Calculated properties

* 1T-TiS₂ (space group P3̄m1), neutral interstitial Ti (Tiᵢ), +1.5% biaxial (0001) strain, 27-atom supercell, S-rich conditions: LDA (remark: doubtful: it includes the strain energy of another functional's geometry) ΔEf 0.97 eV
* Mn₃Pd₃Si₂Ge (space group P6̄): LDA volumetric mass density 8.422 g/cm³, mean nearest-neighbour distance 2.440 Å, cell parameter a 6.392 Å, c-axis lattice parameter 3.415 Å, average distance d_avg from Ge to the 9 nearest atoms 2.558 Å, average distance d_avg from Si to the 9 nearest atoms 2.471 Å
* NiBr₂ (space group R3̄m), sheet, 1-layer slab: MACE-MPA-0+D3(BJ) (machine-learned potential) cleaving energy 0.25 J/m2
* Al₅P₄As (space group R3m), S-for-P substitution (SP) (site 1 of 4), sublattice concentration 1/12: revPBE (remark: doubtful) net spin magnetization integrated over the cell 0.002 μ_B, highest spin moment of any atom 0.000 μ_B
* WMo₂S₃Se₃ (space group Cm): HSE06@PBE calculated lowest direct band-gap energy E_dir 1.974 eV
* InGa3N4 (space group P3m1), Fe substituting for Ga (site 3 of 3), 1 in 12: PBEsol calculated width of the largest electronic gap close to EF 0.253 eV, calculated HOMO-LUMO gap 0.253 eV [observed: InGa3N4 (alloy, P63mc): band gap 2.55 eV (film, 105 nm, 295 K, optical transmission)]
* CaAg₄Bi₂ (space group R3̄m), (101̄0) slab, 5.6 Å thick: PBE DOS near EF (about ±0.2 eV) 0.400 states/eV per atom
* SrCu2O3 (space group Pmmn), Y substituting for Sr, 1 in 8: PBE DOS near EF (about ±0.4 eV) 0.320 states/eV per atom